DFT results

Compound, Space group, System, Functional, Remark, Result, observed
Al2S2Te, I41md, on the lattice of Ga2S2Te, PBE0, -, "calculated direct gap Eg,dir 4.393 eV", -
Sc₂ZnSnO₆, R3, +2% axial strain in the [0001] direction, DFT (PBEsol), -, "calculated direct gap Eg,dir 3.023 eV", -
Lu2Si2O7, C2/m, -, TASK, -, "calculated direct gap Eg,dir 7.285 eV", "optical gap 7.15 eV (10 K, exciton peak in synchrotron VUV luminescence excitation)"
ordered Mg₀.₅Cd₀.₅S₀.₇₅Se₀.₂₅, R3m, -, HSE06 hybrid DFT, -, "calculated direct gap Eg,dir 2.260 eV", -
CdAt2, P42/nmc, -, rVV10, -, "calculated direct gap Eg,dir 0.804 eV", -
Mg₅ZnO₆, P-3m1, +2.25% biaxial strain parallel to (0001), revM11, -, "calculated direct gap Eg,dir 11.23 eV", -
Hg₂Zn₄SeTe₅, P3m1, -, HSEsol, -, "calculated direct gap Eg,dir 0.398 eV", -
Si₄S₇O, P1, -, HSE06 hybrid DFT, -, "calculated direct gap Eg,dir 4.037 eV", -
rock-salt CsF, Fm-3m, +2.25% biaxial strain in the (001) plane, GW (G0W0 from PBE), -, "calculated direct gap Eg,dir 8.328 eV", -
ordered Mg₀.₂Cd₀.₈S₀.₆Te₀.₄, R3m, using the MgZn₄S₃Te₂ cell parameters, HSEsol, -, "calculated direct gap Eg,dir 1.080 eV", -
SrCaMgPAs, Cmc21, at 1 GPa, HSE06 hybrid DFT, -, "calculated direct gap Eg,dir 1.980 eV", -
Sc₅GaN₆, Pmmm, -, DFT (PBEsol), -, "calculated direct gap Eg,dir 0.209 eV", -
NaAg₃TiS₄, P-43m, -, TPSS, -, "calculated direct gap Eg,dir 1.970 eV", -
zinc-blende cadmium(II) telluride, F-43m, +1% biaxial strain parallel to (110), DFT (PBEsol), -, "calculated direct gap Eg,dir 0.555 eV", "unstrained CdTe (sphalerite, F-43m): band gap 1.5 eV (at Γ)"
GaAl₂BN₄, I-4, -, DFT-LDA, -, "calculated direct gap Eg,dir 3.022 eV", -
Li₂GeSe₃, Imm2, -, DFT-LDA, -, "calculated direct gap Eg,dir 0.627 eV", -
SrTa₂O₆ (strontium metatantalate), P4/mmm, -, HSE06 hybrid DFT, -, "calculated direct gap Eg,dir 4.170 eV", "SrTa2O6 (orthorhombic, Pnma): band gap 4.4 eV"
CsLiS, P6₃/mmc, -, DSH, -, "calculated direct gap Eg,dir 4.391 eV", -
Sn2SeS3, R-3m, "+2.4% biaxial strain in the (0001) plane, other dimensions held", HSE06 hybrid DFT, -, "calculated direct gap Eg,dir 1.577 eV", -
CaZrGeO5, C2/c, -0.8% biaxial strain in the (001) plane, HSE06 hybrid DFT, -, "calculated direct gap Eg,dir 5.749 eV", -
Ba2ScBiO6, R-3, -1% biaxial strain in the (0001) plane, HSE06 hybrid DFT, doubtful, "calculated direct gap Eg,dir 3.819 eV; strain energy 2.671 meV per atom; half-trace of the in-plane stress tensor (compression negative) -2.974 GPa", -
TiRuTe, F-43m, on the lattice of TiFeTe, QSGW, -, "calculated direct gap Eg,dir 2.361 eV", -
cubic BaF2, Fm-3m, -, evGW@r2SCAN, "doubtful: differences from other cells or methods may come from unequal k-meshes, smearings or other settings", "calculated direct gap Eg,dir 11.05 eV", smallest direct gap 11.0 eV (far-UV reflectance)
orthorhombic indium orthovanadate, -, shear strain of +1.5% between the [010] and [001] directions, r2SCAN+rVV10, -, "calculated direct gap Eg,dir 3.576 eV", -